Simulation summary

According to PET-MAD-S 1.6 (machine-learned potential), tetragonal LiBGeS4 (I-4) has a volume per atom of 19 A^3/atom.

At the r²SCAN level, hexagonal ZrGe2 (P6222) shows a volume per atom of 18 A^3/atom. Experiment gives ZrGe2 (Cmcm) a volume of 17.78 Å³/atom (diffraction).

At the HSE06+D3 level, triclinic C18H22N2O4 (P-1) shows a volume per atom of 9 A^3/atom. Experiment gives it a volume of 9.14 Å³/atom (293 K, diffraction).

At the PBEsol level, cubic Cu3AsSe4 (P-43m) ([001] axis strained uniaxially by -2%) shows a volume per atom of 21 A^3/atom.

At the r²SCAN level, Pt2Mo-type VNi2 (Immm) (+3.6% biaxial strain parallel to (001)) shows a volume per atom of 12 A^3/atom. In experiments on unstrained VNi2 (Immm), the volume is 11.57 Å³/atom (diffraction).

At the PET-MAD-S 1.6 (machine-learned potential) level, CaCd5As4 (P-3m1) shows a volume per atom of 24 A^3/atom.

According to HSE06, monoclinic W6Si3C2N (P2) has a volume per atom of 13 A^3/atom.

According to rev-vdW-DF2, trigonal Ta2ReS2Se4 (P3m1) has a volume per atom of 21 A^3/atom.